Hf₂S (space group P6₃/mmc); r2SCAN; phonon-limited electrical resistivity at room temperature in the lowest-resistivity direction: 41.54 micro-ohm cm
Bi₂DyIO₄ (space group P4/mmm); r2SCAN; volume: 18 Å³ per atom; vs measured: volume = 18.23 Å³/atom (diffraction)
Nb₇Zr (space group R3̄m); linear response in PBEsol; λ_ep: 1.51
AlCoSiTc (space group F4̄3m); PBEsol; heat of formation: -0.5 eV per atom
HfTa15O35 (space group Amm2); r2SCAN; volume: 13 Å³ per atom
BeI₄Na₂ (space group P2₁); r2SCAN; net spin moment: 0.0 μB per atom
CaCl₂O₄ (space group C2); GW (G₀W₀@r2SCAN); calculated VBM–CBM gap: 4.9 eV
LiB (space group R-3m); r2SCAN; r2SCAN square-wire resistivity ρ (w = 8 nm, T = 300 K): 32.1 micro-ohm cm